Simulation summary

Compound & Space group & Case & Theory & Remark & Result & experimental value \\
\hline
ordered Ge$_{0.25}$Si$_{0.75}$ & P2/m & biaxially strained by -0.5% in the (010) plane & DFT-PBEsol & - & energy relative to the unstrained structure 0.635 meV/atom; mean in-plane normal stress in the tension-positive convention -0.988 GPa & - \\
SrCaNi2C2 & Fmmm & - & vdW-DF-cx & - & E$_{form}$ 0.04 eV atom⁻¹ & - \\
LiSrAs & P$\bar{6}$m2 & - & DFT-PBEsol & without LO-TO splitting & highest optical phonon frequency at Γ 406 cm^-1 & - \\
NbHfSi & Ima2 & - & PET-OMat-S (machine-learned potential) & - & E$_{form}$ -0.66 eV atom⁻¹ & - \\
MgScInGa & Pmmm & - & AM05 & - & volume per atom 19.5 Å³/atom & - \\
ordered Cd$_{0.8}$Zn$_{0.2}$Te & R3m & - & PET-MAD-S 1.6+D3(BJ) (machine-learned potential) & - & E$_{form}$ -0.54 eV atom⁻¹ & - \\
Mg$_2$CaNSb & P4/mmm & - & mTASK & - & m$_h$* (harmonic average over directions) 0.215 mₑ; median ħω of optical transitions 4.924 eV & - \\
corundum-type In$_2$S$_3$ & - & - & MACE-MPA-0 (machine-learned potential) & without LO-TO splitting & highest optical phonon frequency at Γ 311 cm^-1 & In2S3 (tetragonal defect spinel, I41/amd): highest zone-centre phonon 367 cm⁻¹ (Raman scattering) \\
PdAuIn2 & P-3m1 & -1.5% biaxial strain in the (0001) plane & DFT (LDA) & - & volume per atom 20.0 Å³/atom & - \\
PbO & I4/m & - & DFT-HSE06 & - & computed E$_g$^dir 2.653 eV & PbO (P4/nmm): smallest direct gap 2.84 eV (300 K, optical absorption) \\
InAl3AsBi3 & Amm2 & on the lattice of InAl3AsSb3 & rev-vdW-DF2 & - & computed bandgap energy 0.00 eV & - \\
Mn$_2$PbO$_6$ & P$\bar{3}$1m & - & DFT-PBEsol & not the ground state & magnetic moment 0.62 Bohr magnetons per atom & - \\
CaF2-type NiSi$_2$ & - & biaxially strained by +3.6% in the (111) plane & DFT-HSE06 & - & lowest zone-center optical phonon frequency (negative if imaginary) 260.3 cm^-1 & - \\
ScMgAlO4 & R3m & - & rVV10 & - & computed E$_g$^dir 4.363 eV & - \\
Fe5NiGa2 & I4/mmm & -2% biaxial strain in the (100) plane & PBEsol+DMFT & - & maximum long-time d-shell magnetic moment in the paramagnetic phase 1.803 Bohr magnetons; largest unscreened (instantaneous) d-shell local moment 2.330 Bohr magnetons & - \\
C54 Al$_2$Ru & - & +1.5% strain along the [010] axis, no transverse cell relaxation & LAK & - & energy relative to the unstrained structure 3.103 meV/atom; uniaxial stress (tension positive) 4.704 GPa & - \\